compound, space group, system, method, remark, result, expt.
Cs₂MgCrH₆, P3̄m1, "neutral Va(Cs), 30-atom cell", DFT (LDA), -, calculated largest spacing between adjacent energy levels near the Fermi level 0.856 eV; calculated energy gap between occupied and unoccupied states 0.000 eV, -
ordered SbGaS₀.₅Te₂Se₀.₅, Cm, -, r²SCAN+D3(BJ), -, mean Se–neighbor distance (2 nearest neighbors) 2.540 angstrom; mean Te–neighbor distance (2 nearest neighbors) 2.841 angstrom, -
BaYTeSeH, Pmmm, -, RPA@r²SCAN, -, enthalpy of mixing ΔH_mix from the P4/mmm end members BaYSe₂H and BaYTe₂H 27.81 meV/atom, -
Mg₁₂PtIn₃, P4/mmm, "neutral Ptᵢ, 32-atom cell", DFT-PBEsol, -, density of states within about 0.4 eV of the Fermi energy 0.401 states/eV per atom, -
MoTlOCl₄, C2, "freestanding sheet, 2 layers", r²SCAN+rVV10, -, average nearest-neighbour interatomic distance 2.285 angstrom; vertical height h between the lowest and highest atoms 8.953 angstrom; average interlayer spacing 5.604 angstrom, -
LaAuGa2Al4, P4/mmm, -, DFT-PBEsol, -, enthalpy of formation -0.50 eV/atom, -
Al₂O₃, Cm, -, DD-RSH-CAM, -, calculated largest spacing between adjacent energy levels near the Fermi level 8.743 eV; calculated energy gap between occupied and unoccupied states 8.743 eV, Al2O3 (R-3c): band gap = 9.0 eV
ordered Ga₀.₃₇₅Al₀.₆₂₅As₀.₈₇₅Sb₀.₁₂₅, Cm, -, DFT-HSE06, -, calculated largest spacing between adjacent energy levels near the Fermi level 1.624 eV; calculated energy gap between occupied and unoccupied states 1.624 eV, -
BaCaIr2N2, P-4m2, "neutral Ca-on-Ir antisite, 24-atom cell, from the pure elements", BLYP, doubtful: it includes the strain energy of another functional's geometry, formation enthalpy 1.37 eV, -
MgSnF6, R-3, "(11-20) surface, 5.3 Å film", DFT-HSE06, "doubtful: the cells may differ in a second way, such as a distortion that only some of them made, so their differences needn't come from the stated change", surface energy σ 0.55 J/m^2, -
Sr₄RhAg₂(110) surface, C2/m, 13.2 Å film, HSE12, doubtful: it includes the strain energy of another functional's geometry, surface energy σ 0.57 J/m^2, -
Sc2Mn3ZnCd3, Cm, -, HISS, -, density of states within about 0.4 eV of the Fermi energy 0.410 states/eV per atom, -
MoRuAl(110) surface, I4mm, 8.3 Å film, r²SCAN+SOC, -, electron work function 4.63 eV, -
NbO₂I, Pnma, -, TASK, -, calculated min. direct gap 1.622 eV, -
MgPbSSe(112̄0) surface, P6̄m2, 3.9 Å film, DFT-PBEsol, -, electron affinity 3.38 eV, -
MgO₈Cl₂, P2₁/c, "S(Cl), 1 in 8", DFT-r2SCAN, -, net μ_spin per cell 1 μB; largest atomic spin magnetic moment 0.500 μB, -
CaAuAs(112̄0) surface, P6̄m2, 6.5 Å film, r²SCAN+rVV10+SOC, -, calculated E_g 0.00 eV, -
MgPt12Ga3, P4/mmm, "neutral Pt-on-Ga antisite (site 2 of 2), 32-atom cell, from the pure elements", PET-OMAD-S (machine-learned potential), -, formation enthalpy 1.91 eV, -
La₈PtGe₅, I4̄, "Al(Ge) (site 2 of 2), 1 in 10", DFT-PBEsol, -, substitution energy E_sub 1.74 eV, -
CrMnCoSi(110) surface, F4̄3m, 7.9 Å film, TASK, doubtful, electron work function 4.35 eV, -
RbGaSbH, P3m1, "Si(Sb), 1 in 9", DFT-HSE06, doubtful: it includes the strain energy of another functional's geometry, substitution energy E_sub 2.21 eV, -
Cu2CdSiS3Se, Cm, "(010) surface, 11.6 Å film", DFT-r2SCAN, -, surface energy σ 0.60 J/m^2, -
Ge₄Si₃, Cm, "C(Ge) (site 6 of 8), 1 in 24", DFT-PBEsol, -, substitution energy E_sub 1.74 eV, -
NbNi₂Al₅(100) surface, I4/mmm, 9.8 Å film, HISS, doubtful, density of states within about 0.2 eV of the Fermi energy 0.229 states/eV per atom, -
V7Sn, I4/mmm, "Cr substituting for V (8-fold site), 1 in 28", HSE12s, -, density of states within about 0.4 eV of the Fermi energy 0.753 states/eV per atom, -
Hf₅Te₄, I4/m, "Mo(Hf) (12-fold site), 6.67% Mo", DFT-PBEsol, -, density of states within about 0.4 eV of the Fermi energy 0.494 states/eV per atom, -
Cu₂ZnBr₄, P4̄2m, "Pb(Cu), 1 in 8", DFT-r2SCAN, -, net μ_spin per cell 0.967 μB; largest atomic spin magnetic moment 0.246 μB, -
CsNaSe, P4/nmm, "neutral H interstitial, 24-atom cell", DFT-r2SCAN, -, net μ_spin per cell 1 μB; largest atomic spin magnetic moment 0.339 μB, -
Hf₂Zr₂VSe₁₀, C2/m, -, DFT-r2SCAN, -, density of states within about 0.4 eV of the Fermi energy 0.264 states/eV per atom; spin polarisation in the vicinity of the Fermi level 52.36 %; largest atomic spin magnetic moment 1.475 μB, -
MoPt₃(110) surface, Pmmm, 6.8 Å film, DFT-PBEsol, -, surface energy σ 2.13 J/m^2, -
PbMn2Br6, C2/m, -, HISS, -, calculated E_g 3.95 eV, -
CdZn3S3Te, Cm, "N substituting for S (site 3 of 3), 1 in 12", DFT-r2SCAN, -, cell length a 14.96 angstrom; unit cell dimension b 3.831 angstrom; cell length c 7.000 angstrom; mean dopant–neighbour distance over the 4 closest atoms 1.981 angstrom; ΔV/V (per-atom volumes) -3.429 %, -